Computed values

crystal & symmetry & system & experiment & theory & remark & result \\
\hline
rhombohedral BiSbAs2 & #160 & +0.5% uniaxial strain along [1-100] & - & r²SCAN+D3(BJ) & without LO-TO splitting & highest-frequency Γ mode without LO–TO splitting 218 cm⁻¹ \\
tetragonal NaBeP & #129 & - & - & DFT-HSE06 & - & formation enthalpy -0.5 eV per atom \\
rhombohedral MgZnO2 & #166 & - & - & MACE-MPA-0 (machine-learned potential) & - & cell volume per atom 10 Å3/atom \\
monoclinic Si (elemental silicon) & #12 & +2% uniaxial strain along [100] & unstrained Si (diamond, Fd-3m): highest zone-centre phonon 520.2 cm⁻¹ (single crystal, 298 K, Raman scattering) & DFT-r2SCAN & without LO-TO splitting & highest-frequency Γ mode without LO–TO splitting 539 cm⁻¹ \\
monoclinic RbLiMgO2 & #12 & - & - & DFT-PBEsol & - & average high-frequency dielectric constant 3.170; directionally averaged long-wavelength refractive index 1.781 \\
tetragonal InP (indium monophosphide) & #87 & at 2 GPa & - & DFT-PBEsol & - & volume strain εV -3.635 % \\
monoclinic CaSnC4N4S4 & #5 & - & - & AK13 & - & average high-frequency dielectric constant 3.496; directionally averaged long-wavelength refractive index 1.870 \\
monoclinic PbMgSSe & #12 & - & - & DFT-PBEsol & doubtful & average high-frequency dielectric constant 10.23; κl,avg (300 K) 1.493 W/m-K; average lattice thermal conductivity of the isotopically pure crystal at room temperature 1.499 W/m-K; directionally averaged long-wavelength refractive index 3.199 \\
orthorhombic BaCuO2 (barium cuprate) & #65 & - & - & HSE12 & - & cell volume per atom 15 Å3/atom \\
Mg3Ag2In & P4/mmm & - & - & SG4 & - & cell volume per atom 19 Å3/atom \\
tetragonal BaAuIn3 & #107 & +1% biaxial strain in the (110) plane & - & DFT-HSE06 & - & theoretical bandgap energy 0.0 eV \\
tetragonal PdNi2Al3 & #123 & - & - & WC & - & formation enthalpy -0.7 eV per atom \\
chalcopyrite copper aluminium disulphide & - & - & band gap 3.5 eV (chalcopyrite) & WC & - & theoretical bandgap energy 1.7 eV \\
monoclinic GaSi3C3N & #6 & - & - & B3PW91 & - & theoretical lowest direct band-gap energy E_dir 4.671 eV \\
tetragonal MgSc2Ru & #123 & on the lattice of MgSc2Zr & - & DFT-HSE06 & - & lowest zone-centre optic mode frequency (negative when imaginary) 95.45 cm⁻¹ \\
tetragonal Ir2AuZn3 & #123 & - & - & DFT-HSE06 & - & cell volume per atom 14 Å3/atom \\
hexagonal Ti2RhPtSi2 & #187 & on the lattice of Ti2RhPtGa2 & - & SevenNet-l3i5 (machine-learned potential) & without LO-TO splitting & highest-frequency Γ mode without LO–TO splitting 259 cm⁻¹ \\
monoclinic In6P3SbAs2 & #8 & - & - & DFT-r2SCAN & without LO-TO splitting & highest-frequency Γ mode without LO–TO splitting 318 cm⁻¹ \\
trigonal PbCdSSe & #156 & on the lattice of PbHgSSe & - & WC & - & theoretical lowest direct band-gap energy E_dir 1.442 eV \\
rhombohedral K2RbBiF6 & #146 & +1% biaxial strain in the (11-20) plane & - & HSE06+BSE & - & lowest direct exciton binding energy 2.079 eV; lowest dipole-allowed exciton energy 4.190 eV; n(589 nm) with excitonic effects 1.612 \\
rhombohedral In4P3Sb & #160 & - & - & HSEsol & without LO-TO splitting & highest-frequency Γ mode without LO–TO splitting 337 cm⁻¹ \\
hexagonal CaNiCu4 & #187 & - & - & SevenNet-0 (machine-learned potential) & without LO-TO splitting & highest-frequency Γ mode without LO–TO splitting 270 cm⁻¹ \\
monoclinic SrWO4 (strontium tungsten oxide) & #13 & - & - & PBE0 & - & theoretical lowest direct band-gap energy E_dir 5.657 eV \\
cubic AlSb (aluminium antimonide) & #205 & - & AlSb (F-43m): volume 28.86 Å³/atom (diffraction) & DFT-PBEsol & - & cell volume per atom 26 Å3/atom \\
monoclinic Ag2PtCuAl2 & #5 & - & - & DFT-PBEsol & - & bulk elastic modulus 137 GPa \\
monoclinic Y2ZnAl6 & #12 & - & - & DFT-HSE06 & - & cell volume per atom 19 Å3/atom \\
tetragonal ZrScAg8 & #83 & - & - & MACE-MPA-0 (machine-learned potential) & - & lowest zone-centre optic mode frequency (negative when imaginary) 81.90 cm⁻¹ \\
tetragonal Rb2NiO2 & #139 & - & - & DFT-HSE06 & - & magnetic moment 0.4 Bohr magnetons per atom \\
Ta2Zr2GeSi & P4mm & - & - & DFT-HSE06 & - & formation enthalpy -0.3 eV per atom \\
Cu3Au-type Mn3Ge & - & +1.2% uniaxial strain along [001] & unstrained Mn3Ge (phase not stated): band gap 0 eV (a metal, no gap) & DFT-r2SCAN & - & theoretical bandgap energy 0.0 eV \\
TaIrRhZn & Imm2 & - & - & DFT (LDA) & - & theoretical bandgap energy 0.0 eV \\
Ti4C2PS & P-6m2 & - & - & DFT-HSE06 & - & electronic density of states near the Fermi level (within about 0.2 eV) 0.322 states/eV per atom \\